Simulation summary

* ordered HgSnAs1.5Sb0.5 (C2): BEEF-vdW ΔHf 0.08 eV atom⁻¹
* PbCl3 (Fm-3m): vdW-DF3-opt2 (remark: doubtful: it includes the strain energy of another functional's geometry) ΔHf -0.86 eV atom⁻¹
* Ti2Mo2Ru (I4/mmm): r²SCAN ΔHf -0.46 eV atom⁻¹
* Ti2PtPd (P4/mmm): r²SCAN ΔHf -0.76 eV atom⁻¹
* zinc-blende CdS (F-43m): MACE-MPA-0 (machine-learned potential) ΔHf -0.65 eV atom⁻¹; vs measured: formation enthalpy = -147.6 kJ/mol, or -0.7651 eV/atom (powder, 298 K, oxide melt drop solution calorimetry)
* Be3ZnS3Se (P3m1): SevenNet-0+D3(BJ) (machine-learned potential) ΔHf -0.95 eV atom⁻¹
* RhCu2 (Fd-3m): HSE06 ΔHf 0.12 eV atom⁻¹
* W2MoC2Si (Amm2): HSE06 (remark: doubtful: it includes the strain energy of another functional's geometry) ΔHf 0.00 eV atom⁻¹
* BeGa2Te3Se (P1): HSE06 ΔHf -0.52 eV atom⁻¹
* InGa3N3As (Cm): r²SCAN ΔHf -0.28 eV atom⁻¹
* Zn2Ga2S5 (P-3m1): r2SCAN+D3(BJ) ΔHf -0.85 eV atom⁻¹
* half-Heusler NbRuSb (F-43m): LDA ΔHf -0.42 eV atom⁻¹
* ordered Ag2GeSTe1.5Se0.5 (P1): PET-OMat-S (machine-learned potential) ΔHf -0.13 eV atom⁻¹
* RbCl2F (P4/mmm): LDA ΔHf -1.61 eV atom⁻¹
* AuTlI2Br2 (C2/c): rVV10 ΔHf -0.62 eV atom⁻¹
* ordered SnSe0.5S1.5 (R-3m): SCAN+rVV10 ΔHf -0.47 eV atom⁻¹